Mo2WZrSe2Te6 (space group Pm), external pressure of 2 GPa by r²SCAN+rVV10 → mean atomic volume 24.5 Å³ per atom
Sn4AgAu2Ni (space group P2/m) by SevenNet-l3i5 (machine-learned potential) → mean atomic volume 22.2 Å³ per atom
Al2GaScN4 (space group P4mm), -3% [100] uniaxial strain by PET-OMat-S (machine-learned potential) → E_strain 11.63 meV atom⁻¹, uniaxial stress (tension positive) -13.08 GPa
Mo3NbS8 (space group Imm2) by PBE+D3(BJ) → lattice parameter a 3.190 Å, lattice parameter b 23.82 Å, lattice constant c 5.526 Å, density 5.039 g cm⁻³, mean distance to the closest neighbouring atom 2.408 Å, min. Nb–1NN distance 2.433 Å
Nb2MgSr3O9 (space group P-3m1) by GGA-PBE → me* 0.70 m0
alpha-MgCl2, under biaxial strain of +2% in the (0001) plane by GW (G0W0 from PBE) → calculated Eg (direct) 7.846 eV; vs observed: unstrained MgCl2 (R-3m): band gap = 9.2 eV
AlNiIrCu (space group R3m) by GGA-PBE → formation energy -0.21 eV per atom
IrRuLi4O6 (space group C2) by GGA-PBEsol → maximum spin magnetic moment on a single atom 1.288 μ_B
Mg2PbN2 (space group P-3m1) by PET-OMat-S (machine-learned potential) (remark: without LO-TO splitting) → highest phonon wavenumber at q = 0 (without LO–TO splitting) 454 cm-1
NbScSi2 (space group Pmc2_1) by GGA-PBEsol (remark: doubtful: it includes the strain energy of another functional's geometry) → formation energy -0.80 eV per atom
rock-salt PbSe by PET-MAD-S 1.6 (machine-learned potential) (remark: without LO-TO splitting) → highest phonon wavenumber at q = 0 (without LO–TO splitting) 45 cm-1; vs observed: zone-centre TO phonon = 44 cm⁻¹ (300 K)
VSeTe, sheet by GGA-PBEsol → maximum spin magnetic moment on a single atom 0.814 μ_B
Al2GaInN4 (space group Pm), (010) in-plane biaxial strain of +2.25%, no out-of-plane cell relaxation by HSE06@PBE → calculated Eg 2.51 eV
hexagonal Rb3Sb by PBE0@PBE → calculated Eg (direct) 1.421 eV; vs observed: Rb3Sb (β, Fm-3m): band gap = 1.0 eV
Ti2CaBaO6 (space group P4/mmm) by SevenNet-l3i5 (machine-learned potential) → formation energy -3.08 eV per atom
ordered Ga0.75Al0.25N (space group Amm2), +1% [010] uniaxial strain by HSE06@PBE → calculated Eg (direct) 3.486 eV; vs observed: Ga0.75Al0.25N (alloy, P63mc): band gap = 3.95 eV (film, 106 nm, 300 K, spectroscopic ellipsometry)
RuBiO3 (space group R3c) by MACE-MPA-0 (machine-learned potential) → bulk elastic modulus 123 GPa
In2Sc5N7 (space group C2/m), C2/m-ordered, unlike-pair fraction 33% by PBE0 → calculated Eg (direct) 2.700 eV
Nb3RuCN2 (space group I4mm) by r²SCAN → lattice parameter a 4.385 Å, lattice constant c 8.579 Å, density 8.454 g cm⁻³, mean distance to the closest neighbouring atom 2.151 Å, min. N–1NN distance 2.125 Å, longest center-to-vertex distance in the N coordination polyhedron 2.198 Å
HfSTe, sheet by GGA-PBEsol → electron work function 4.76 eV
InGa5Sb6 (space group P3m1) by r²SCAN0 → calculated Eg 1.32 eV
AuLiI4 (space group P2_1/c), under biaxial strain of +1% in the (001) plane by PBE+D3(BJ) → E_strain 0.593 meV atom⁻¹, mean in-plane normal stress in the tension-positive convention 0.316 GPa
PdPt3GeSi3 (space group Pm), +1% [010] uniaxial strain by r²SCAN → longest center-to-vertex distance in the Pt coordination polyhedron 3.021 Å, average transverse strain -0.345 %
Ga2CdS4 (space group I-4) by HSE06@PBE → calculated Eg (direct) 3.394 eV; vs observed: smallest direct gap = 3.25 eV (thiogallate, 300 K, forbidden transition, optical)